Experimentally, Sb (R-3m) at ambient pressure has a volume of 29.99 Å³/atom (78 K, diffraction). We ran GGA-PBEsol on rhombohedral Sb in R-3m, rhombohedral (at 1.5 GPa) and found that its volume is 28.9 Å³/atom. Measurements on CaLi2 (P63/mmc) find a volume of 28.97 Å³/atom (diffraction). We ran GGA-PBE on C14 Laves phase CaLi2 in P63/mmc and found that its volume is 27.7 Å³/atom. When MoNiSi4Ti2 in Pm, monoclinic is calculated with MACE-MPA-0 (machine-learned potential), the volume is 14.1 Å³/atom. When FeMnNi6 in P4/mmm, tetragonal (+3% [001] uniaxial strain) is calculated with LDA, the volume is 10.4 Å³/atom. We ran MACE-MPA-0+D3(BJ) (machine-learned potential) on Mo2SSe2Te in P3m1, trigonal and found that its volume is 20.7 Å³/atom. We ran PET-OMat-S+D3(BJ) (machine-learned potential) on BeBrCl in Ima2, orthorhombic (+1% [001] uniaxial strain) and found that its volume is 24.4 Å³/atom. Measurements on Ta2O5 (Pmmm) find a volume of 12.73 Å³/atom (diffraction). When Ta2O5 in I4/mmm is calculated with GGA-PBEsol, the volume is 18.6 Å³/atom. We ran PET-OMAD-S (machine-learned potential) on ReMoO6 in Imma (at 4.5 GPa) (remark: doubtful) and found that its volume is 13.1 Å³/atom. We ran GGA-PBE on CuGa2Al3O8 in Cm and found that its volume is 11.2 Å³/atom. We ran PET-OMat-S (machine-learned potential) on O2Sc2Se in I4/mmm, tetragonal (at 5 GPa) and found that its volume is 14.3 Å³/atom. We ran r²SCAN on CuAl5Se8 in F-43m and found that its volume is 20.9 Å³/atom. When GaInTe2 in I222, orthorhombic (-1.2% isotropic strain within the (001) plane) is calculated with GGA-PBEsol, the volume is 27.8 Å³/atom.